Calculated properties

Within PBE+D3(BJ), a 2D form of Ga3InSe4 (Cm, #8) (thickness of 2 layers) is found to have a mean distance to the nearest neighbour of 2.497 Å, a height between the outermost atoms of 13.17 Å and a mean spacing of the layers of 8.075 Å.
AlInAs2(11-20) surface (P3m1, #156) (thickness t = 10.4 Å) was studied in LDA, where its surface energy equals 0.7 J/m².
Within PBE+D3, ZnHgCdS3(010) surface (Cm, #8) (thickness t = 8.1 Å) is found to have an ionization energy of 5.8 eV.
Te3Se (Im-3m, #229) was studied in PET-OMAD-S (machine-learned potential), where its volume equals 29 Å³ per atom.
Measurements on undoped Ga0.5In0.5Sb (alloy, F-43m) find a band gap of 0.34 eV. An As atom occupying a Sb lattice site (next to 2 Ga and 2 In) in GaInSb2 (P1, #1) (sublattice concentration 1/18) was studied in r2SCANh, where its computed widest gap near the Fermi level equals 0.715 eV and its computed gap between filled and empty levels equals 0.715 eV.
Within r2SCAN+SOC, a neutral Ti-site vacancy (site 4 of 5) in IrTi5Hf2Si8 (Pm, #6) (32 atoms per supercell, pure elements as reference) (remark: doubtful: it includes the strain energy of another functional's geometry) is found to have a formation energy of 2.2 eV.
In experiments on SrSi (Cmcm), the volume is 27.64 Å³/atom (diffraction). Within PET-OMat-S (machine-learned potential), CrB-type SrSi is found to have a volume of 28 Å³ per atom.
A 2D form of BiSbSTe2 (R3m, #160) (thickness of 3 layers) was studied in PBE+D3(BJ) (remark: doubtful), where its ionization energy equals 4.1 eV.